Young's modulus: calculated and measured

C15 CaAl2 (Fd-3m). Measurements give 85.5 GPa (nanoindentation). Calculations give 101 GPa with PBE0, 109 GPa with r²SCAN and 110.2 GPa with DFT-LDA.

rock-salt RbBr (Fm-3m). In the lab it is 16.71 GPa (NaCl structure, polycrystal, 298 K, Voigt-Reuss-Hill average of single-crystal constants, from single-crystal elastic constants) and 17 GPa (polycrystal, 298 K). Calculations give 21.42 GPa with DFT-LDA, 17 GPa with PBE0 and 16.15 GPa with GGA-PBE.

Cu9Al4 (P-43m). In the lab it is 150 GPa. Calculations give 201 GPa with r²SCAN.

hcp Ho (P63/mmc). Measurements give 64.8 GPa (hcp, 300 K), 67.08 GPa (A3 (hexagonal)), 67.1 GPa (293 K) and 65.2 GPa (hcp, 300 K). Calculations give 68.6 GPa with GGA-PBEsol, 74.1 GPa with r²SCAN and 69.4 GPa with GGA-PBE.

trigonal Se (P3221). Experiment gives 23.4 GPa (hexagonal, isotropic average from single-crystal elastic constants, ultrasonics) and 24 GPa. Calculations give 64.13 GPa with DFT-LDA, 48.4 GPa with GGA-PBEsol and 19.65 GPa with r²SCAN.

C54-TiSi2. Measurements give 255.6 GPa (orthorhombic), 264 GPa (293 K), 258.9 GPa (293 K) and 270 GPa (orthorhombic). Calculations give 293 GPa with AM05, 286.1 GPa with GGA-PBEsol and 266 GPa with GGA-PBE.

type-I clathrate Ba4Au3Ge20. Experiment gives 70 GPa (298 K, resonant ultrasound spectroscopy). Calculations give 82 GPa with r2SCAN+rVV10 and 78.9 GPa with r²SCAN.

scheelite-type PbMoO4. Measurements give 66 GPa. Calculations give 75.1 GPa with DFT-LDA, 64.3 GPa with PBE0 and 60.9 GPa with GGA-PBE.

Fe5Si3 (P63/mcm). In the lab it is 225 GPa (polycrystal, 273 K, flexural resonance). Calculations give 199 GPa with r²SCAN.

B1 HfC. Experiment gives 430 GPa, 461 GPa (room-temperature experiment of Brown et al. 1966) and 400 GPa (293 K). Calculations give 478.3 GPa with DFT-LDA, 477 GPa with HSE and 440.6 GPa with GGA-PBE.

hcp Tl. Measurements give 8.3 GPa, 8 GPa (hcp), 7.9 GPa (hcp, 298 K) and 7.94 GPa (293 K, annealed). Calculations give 16 GPa with r²SCAN, 14.83 GPa with GGA-PBE and 22.7 GPa with HSE.

CeSn3 (Pm-3m). In the lab it is 69 GPa (nanoindentation). Calculations give 72.4 GPa with rVV10, 76.8 GPa with revPBE and 88.33 GPa with r²SCAN.

cristobalite SiO2 (P41212). Measurements give 65 GPa (low cristobalite, 296 K), 65.2 GPa (single crystal, Brillouin scattering) and 65.17 GPa (α-cristobalite, 298 K, isotropic aggregate average from single-crystal elastic constants). Calculations give 53.93 GPa with DFT-LDA, 55.61 GPa with PET-OMAD-S (machine-learned potential) and 68.32 GPa with HSE.

albite (NaAlSi3O8). Experiment gives 74.9 GPa (albite, isotropic mean value for mineral). Calculations give 92 GPa with r²SCAN.

HoPO4 (I41/amd). Measurements give 170 GPa (polycrystal, 98% dense). Calculations give 179 GPa with HSE, 184 GPa with r²SCAN and 177 GPa with GGA-PBEsol.

LiCaAlF6 (P-31c). In the lab it is 96 GPa (trigonal, 300 K) and 110 GPa (single crystal). Calculations give 96.7 GPa with HSE, 89.8 GPa with GGA-PBE and 100 GPa with r²SCAN.